When trigonal CdPb₅S₃Te₃ (No. 156) is calculated with vdW-DF, the formation energy is -0.58 eV per atom.

When tetragonal C₂HfNi (No. 129) is calculated with HSE06, the formation energy is -0.28 eV per atom.

When trigonal AlLaO₆Pt (No. 149) is calculated with WC (remark: doubtful: it includes the strain energy of another functional's geometry), the formation energy is -1.97 eV per atom.

When tetragonal Fe₃O₈Pb₂Y (No. 123) is calculated with r2SCAN, the formation energy is -1.89 eV per atom.

We ran PBEsol on monoclinic AgGaSe₃Zn (No. 8) and found that its formation energy is -0.48 eV per atom.

We ran PBEsol on YO3 (Cmcm) and found that its formation energy is -2.24 eV per atom.

When monoclinic As₃Mn₄ (No. 12) is calculated with HSE06 (remark: not the ground state; doubtful: it includes the strain energy of another functional's geometry), the formation energy is 0.03 eV per atom.

We ran RPA@PBEsol on cubic HfIr₂Sc (No. 225) (remark: doubtful: it includes the strain energy of another functional's geometry) and found that its formation energy is -0.98 eV per atom.

We ran WC on tetragonal CaGaPt₂Sn (No. 129) and found that its formation energy is -0.79 eV per atom.

When Sr2Ir4CuSb3 (P-4m2) is calculated with SevenNet-l3i5 (machine-learned potential), the formation energy is -0.44 eV per atom.

We ran r²SCAN+rVV10 on rhombohedral Ni₂RhSc₄Zn (No. 166) and found that its formation energy is -0.60 eV per atom.

We ran HSE06 on full-Heusler Co₂FeGa and found that its formation energy is -0.32 eV per atom. Experiment gives Co2FeGa (Fm-3m) a formation enthalpy of -103.2 kJ/mol (powder, 298 K, high-temperature direct synthesis calorimetry).